First-principles data

According to MS-PBEl, Sn₂GaCuO₆ in R3 has an atomic volume of 11.6 Å³ per atom.
At the r²SCAN level, Mg₃BeTe₄ in Cm shows an atomic volume of 30.8 Å³ per atom.
According to vdW-DF-cx, B11 AuTi in P4/nmm has an atomic volume of 16.5 Å³ per atom. Measurements on AuTi (Pm-3m) find a volume of 17.23 Å³/atom (diffraction).
According to HSE, Co₂LaGe₂ in I4/mmm has an atomic volume of 16.8 Å³ per atom.
According to optB88-vdW, Sn₂InCuBa in Imm2 has an atomic volume of 27.2 Å³ per atom.
At the PET-OMAD-S (machine-learned potential) level, Tl₂SBr₃Cl₃ in Fmm2 shows an atomic volume of 26.5 Å³ per atom.
According to DFT-LDA, niobium trialuminide in R-3m has an atomic volume of 15.2 Å³ per atom.
At the PET-OMat-S (machine-learned potential) level, LiF₂ in P-1 shows an atomic volume of 11.6 Å³ per atom.
According to MACE-MPA-0 (machine-learned potential), Mn₃VNb₂ in P4/mmm (+1% equibiaxial strain in (110)) has an atomic volume of 13.8 Å³ per atom.
According to HISS, PtV in P4/mmm has an atomic volume of 13.7 Å³ per atom. As measured, it has a volume of 14.08 Å³/atom (diffraction).
At the PET-OMat-S+D3(BJ) (machine-learned potential) level, AlPS₃Se in P1 (-0.8% equibiaxial strain in (001)) shows an atomic volume of 22.3 Å³ per atom.
At the GGA-PBEsol level, Au₃Rb₂KCs₃I₃ in Cm shows an atomic volume of 46.5 Å³ per atom.